DFT results

Compound, Symmetry, System, Method, Cell volume per atom [Å³ per atom], measured
1T-TiS2, -, -1% uniaxial strain along [0001], LDA, 17.1, unstrained TiS2 (P-3m1): volume = 18.96 Å³/atom (diffraction)
GaAlPAs, "Pmm2, orthorhombic", -, GFN1-xTB (tight binding), 22.2, -